{"compound": "La6Ir3Te", "space_group": "P21/m", "method": "r2SCAN+rVV10", "theoretical Eg [eV]": 0.00}
{"compound": "Hf7AgSrO16", "space_group": "P1", "method": "r2SCAN meta-GGA", "shear modulus G [GPa]": 84, "Young's modulus E [GPa]": 214}
{"compound": "TaSc12Bi11O48", "space_group": "C2", "method": "r2SCANh", "E_f [eV/atom]": -2.24}
{"compound": "Al8In8Ag16OSe31", "space_group": "P1", "method": "HSEsol", "net magnetic moment μ [μB/atom]": 0.00}
{"compound": "NiCoZr", "space_group": "Imma", "system": "(121)-oriented surface", "method": "r2SCAN meta-GGA", "E_surf [J/m²]": 2.22}
{"compound": "Cu2Ni5Sb", "space_group": "I4/mmm", "method": "r2SCAN meta-GGA", "mean atomic volume [A^3/atom]": 11.7}
{"compound": "Pb3La5C", "space_group": "P6_3/mcm", "system": "(10-11)-oriented surface", "method": "r2SCAN meta-GGA", "E_surf [J/m²]": 0.80}
{"compound": "Sm3SbO3", "space_group": "C2/m", "method": "r2SCAN meta-GGA", "crystallographic density Dx [g/cm³]": 7.37, "ΔE vs. competing phases [meV/atom]": 23}
{"compound": "TiMn8Y7Te8O48", "space_group": "P-1", "method": "r2SCAN+U", "remark": "the magnetic order is undecided", "maximum local magnetic moment [μB]": 3.37, "spontaneous magnetization [T]": 0.44, "energy of the lowest non-ferromagnetic order relative to the ferromagnetic state [meV per magnetic atom]": 0.0}
{"compound": "Be7ZnSn8As16", "space_group": "I-4", "method": "r2SCANh", "mean atomic volume [A^3/atom]": 22.4}
{"compound": "Zn7IrGe8As12P4", "space_group": "P1", "method": "HSEsol", "theoretical Eg [eV]": 0.00}
{"compound": "Ti8CN4", "space_group": "P-4m2", "method": "r2SCAN meta-GGA", "shear modulus G [GPa]": 111, "Young's modulus E [GPa]": 285}
{"compound": "CdHgMg2S4", "space_group": "I-42m", "method": "r2SCAN meta-GGA", "crystallographic density Dx [g/cm³]": 4.23, "ΔE vs. competing phases [meV/atom]": 26, "cohesion energy [eV/atom]": 3.16}
{"compound": "InSiO3", "space_group": "P1", "system": "no spin", "method": "r2SCAN meta-GGA", "mean atomic volume [A^3/atom]": 12.7}
{"compound": "Mn2Sc2O7", "space_group": "Fd-3m", "system": "(110) surface", "method": "r2SCAN meta-GGA", "remark": "may be polar", "E_surf [J/m²]": 1.66}
{"compound": "RhDyH2", "space_group": "P4/mmm", "method": "r2SCAN meta-GGA", "E_f [eV/atom]": -0.69}
{"compound": "scheelite-type HfGeO4", "system": "carriers: electrons", "method": "HSE06 hybrid DFT", "HSE06 minimum same-k energy spacing from the lowest conduction band to the next near the conduction band minimum (up to 5 eV) [eV]": 0.61}
{"compound": "AuNb6Sb", "space_group": "Pm-3", "method": "r2SCAN meta-GGA", "mean atomic volume [A^3/atom]": 18.1}
{"compound": "Cu4Zn3Ga2", "space_group": "R-3m", "method": "r2SCAN meta-GGA", "shear modulus G [GPa]": 36, "Young's modulus E [GPa]": 96}
{"compound": "Y2GeO5", "space_group": "C2/c", "method": "HSE06 hybrid DFT", "remark": "without LO-TO splitting", "maximum zone-center phonon frequency (no LO-TO splitting) [cm⁻¹]": 831}
{"compound": "Hf4SiC2", "space_group": "Cmcm", "method": "r2SCAN meta-GGA", "crystallographic density Dx [g/cm³]": 11.79, "ΔE vs. competing phases [meV/atom]": 66, "cohesion energy [eV/atom]": 7.37, "DOS(EF) [per eV per atom]": 0.33}
{"compound": "Al2FeZr6", "space_group": "P-62m", "method": "DFT (PBEsol)", "shear modulus G [GPa]": 51, "Young's modulus E [GPa]": 132}
{"compound": "chalcopyrite AgAlSe2", "space_group": "I-42d", "method": "r2SCAN+rVV10", "elongation of the crystal's equilibrium form": 1.19, "flatness of the minimum-surface-energy crystal shape": 1, "area fraction of the dominant facet family in the Wulff shape [%]": 49, "weighted surface energy γ̄ (Wulff shape) [J/m²]": 0.55, "energy of formation for a particle 5 nanometres in size [eV/atom]": -0.605, "Wulff shape sphericity Ψ": 0.92}
{"compound": "AuCsSiS3", "space_group": "C2/m", "method": "HSE06 hybrid DFT", "theoretical minimum direct band gap [eV]": 3.21, "theoretical electronic band gap Eg with SOC included [eV]": 2.79}
{"compound": "Pd3Gd", "space_group": "Pm-3m", "method": "r2SCAN meta-GGA", "mean atomic volume [A^3/atom]": 17.4, "measured": "volume 16.98 Å³/atom (diffraction)"}
{"compound": "Sc4AsS2", "space_group": "Cmcm", "system": "(131)-oriented surface", "method": "r2SCAN meta-GGA", "E_surf [J/m²]": 1.02}
{"compound": "IrNiP", "space_group": "Pnma", "method": "r2SCAN meta-GGA", "weighted surface energy γ̄ (Wulff shape) [J/m²]": 1.615, "area fraction of the dominant facet family in the Wulff shape [%]": 27, "flatness of the minimum-surface-energy crystal shape": 1.03, "elongation of the crystal's equilibrium form": 1.02, "Wulff shape sphericity Ψ": 0.96, "energy of formation for a particle 5 nanometres in size [eV/atom]": -0.270}
{"compound": "CrB-type YGe", "space_group": "Cmcm", "system": "(010)-oriented surface", "method": "r2SCAN meta-GGA", "r2SCAN energy change on adsorption of H2 without dissociation [eV]": -0.16}
{"compound": "Al2Mg4La", "space_group": "Cmmm", "method": "r2SCAN meta-GGA", "E_f [eV/atom]": -0.21}
{"compound": "SnTi3O8", "space_group": "Cmmm", "method": "r2SCAN+rVV10", "theoretical Eg [eV]": 2.18}
{"compound": "TaSi", "space_group": "Cmcm", "system": "(111)-oriented surface", "method": "r2SCAN meta-GGA", "E_surf [J/m²]": 1.21}
{"compound": "CsReP2O8", "space_group": "P-3", "system": "neutral O-site vacancy, O-rich", "method": "r2SCAN meta-GGA", "formation energy E_f [eV]": 3.96}